At the PBEsol level, BeZnS2 in Pmc21 (remark: without LO-TO splitting) shows a highest zone-center phonon frequency of 582 cm⁻¹.
According to LDA, Ge substituting for Zn in ZnO2 in Pa-3 (1 in 8) (remark: doubtful: it includes the strain energy of another functional's geometry) has a substitution energy of 1.7 eV.
At the MACE-MPA-0 (machine-learned potential) level, AlCu2TeSe2 in #36 shows a volume of 24 Å³ per atom.
At the HSE12s level, an Y substitutional on In in wolframite TaInO4 (1 out of 4) shows a computed widest gap near the Fermi level of 5.684 eV and a computed gap between filled and empty levels of 5.684 eV.
At the r2SCAN+SOC level, neutral H at an interstitial site in InZnCu14 in #123 (32-atom supercell, referenced to the pure elements) (remark: doubtful: it includes the strain energy of another functional's geometry) shows a formation energy of 0.4 eV.
According to r2SCAN, GaTa2Hf2Si in #5 has a density of 12.89 g/cm³, a mean distance to the nearest neighbour of 2.670 Å, a mean distance from Ga to its 10 nearest neighbours of 2.701 Å and a mean distance from Si to its 10 nearest neighbours of 2.701 Å.
According to LDA, Ag2RbCsS6 in #5 has a hole mass (harmonic mean over directions) of 1.283 m_e.
At the LDA level, a neutral Cl vacancy (site 3 of 3) in CrRbCl3 in #15 (40-atom supercell, referenced to the pure elements) (remark: not the ground state; doubtful: it includes the strain energy of another functional's geometry) shows a formation energy of 3.6 eV.
According to MACE-MPA-0 (machine-learned potential), Cr3C2 in #167 has a bulk modulus of 294 GPa. Experiment gives Cr3C2 (Pnma) a bulk modulus of 319 GPa (polycrystal, ultrasonic interferometry).
At the HSE06 level, In3RhCa2 in #194 shows a computed band gap of 0.0 eV.
According to r2SCAN+SOC, a neutral Mo vacancy (site 1 of 4) in Mo4C3 in #160 (28-atom simulation cell, Mo-rich chemical potentials) (remark: doubtful: it includes the strain energy of another functional's geometry) has a formation energy of 2.5 eV.
According to HSE06, the Ga5NiPdSr (010) surface in #44 (14.2-Å-thick slab) (remark: doubtful: it includes the strain energy of another functional's geometry) has a surface energy of 1.1 J/m².